Calculated properties

When tetragonal AlAuNi₂ (#123) is calculated with r2SCAN, the crystal density is 11.13 g/cm³, the mean nearest-neighbour distance is 2.604 angstrom, the cell length a is 3.760 angstrom, the unit-cell edge length c is 3.603 angstrom and the average nearest-neighbor distance at the 12-coordinate Al site is 2.622 angstrom.

We ran PBEsol on monoclinic V₂CaO₆ (#12) and found that its crystal density is 2.937 g/cm³, its mean nearest-neighbour distance is 1.772 angstrom, its cell length a is 10.59 angstrom, its b is 3.614 angstrom, its unit-cell edge length c is 7.165 angstrom and its angle β between the conventional lattice vectors a and c is 101.2 °. When it is measured, a = 10.049, b = 3.671, c = 7.033 Å (powder XRD, on the paper's own axes).

We ran r2SCAN on cubic GaCuCa₂ (#225) and found that its crystal density is 3.813 g/cm³, its mean nearest-neighbour distance is 3.114 angstrom, its cell length a is 7.191 angstrom and its average nearest-neighbor distance at the 8-coordinate Cu site is 3.114 angstrom.

When tetragonal AuPt₂ (#139) is calculated with r2SCAN, the crystal density is 20.33 g/cm³, the mean nearest-neighbour distance is 2.786 angstrom, the cell length a is 2.807 angstrom, the unit-cell edge length c is 12.18 angstrom and the average nearest-neighbor distance at the 12-coordinate Pt site is 2.818 angstrom.

We ran r2SCAN on tetragonal Pb₂ZnBeN₄ (#82) and found that its crystal density is 8.549 g/cm³, its mean nearest-neighbour distance is 1.929 angstrom, its cell length a is 4.702 angstrom, its unit-cell edge length c is 9.571 angstrom and its average nearest-neighbor distance at the 4-coordinate Pb site is 2.200 angstrom.

When rhombohedral B₂NSb (#160) is calculated with PBEsol, the crystal density is 5.508 g/cm³, the mean nearest-neighbour distance is 1.784 angstrom, the cell length a is 3.235 angstrom, the unit-cell edge length c is 31.40 angstrom and the average nearest-neighbor distance at the 4-coordinate Sb site is 2.153 angstrom.

When monoclinic ordered RhAsSe₀.₅S₀.₅ (#6) is calculated with r2SCAN, the crystal density is 7.351 g/cm³, the mean nearest-neighbour distance is 2.393 angstrom, the average distance from S to its 4 nearest neighbors is 2.429 angstrom and the average distance from Se to its 4 nearest neighbors is 2.472 angstrom.

When hexagonal KBrCl₂ (#194) is calculated with r2SCAN, the crystal density is 1.961 g/cm³, the mean nearest-neighbour distance is 2.600 angstrom, the cell length a is 5.016 angstrom, the unit-cell edge length c is 14.76 angstrom and the average nearest-neighbor distance at the 6-coordinate K site is 3.165 angstrom.

When AgBr (P42/mnm) is calculated with PBEsol, the crystal density is 5.136 g/cm³, the mean nearest-neighbour distance is 2.625 angstrom, the cell length a is 7.421 angstrom, the unit-cell edge length c is 4.410 angstrom and the average distance from Br to its 4 nearest neighbors is 2.665 angstrom. In experiments on AgBr (face centered cubic, Fm-3m), the density is 6.47 g/cm³.

We ran r2SCAN on orthorhombic ordered Al₁.₅Ga₀.₅SiO₅ (#34) and found that its crystal density is 3.486 g/cm³, its mean nearest-neighbour distance is 1.706 angstrom, its cell length a is 7.823 angstrom, its b is 7.945 angstrom, its unit-cell edge length c is 5.623 angstrom and its average distance from Al to its 5 nearest neighbors is 1.863 angstrom.

We ran r2SCAN on monoclinic Al₂NiCo (#8) and found that its crystal density is 6.053 g/cm³, its mean nearest-neighbour distance is 2.432 angstrom, its cell length a is 8.762 angstrom, its b is 2.759 angstrom, its unit-cell edge length c is 4.077 angstrom and its angle β between the conventional lattice vectors a and c is 107.2 °.

When monoclinic NbGaBaO₅ (#15) is calculated with r2SCAN, the crystal density is 5.449 g/cm³, the mean nearest-neighbour distance is 1.978 angstrom, the cell length a is 7.076 angstrom, the b is 9.463 angstrom, the unit-cell edge length c is 7.559 angstrom and the angle β between the conventional lattice vectors a and c is 113.8 °.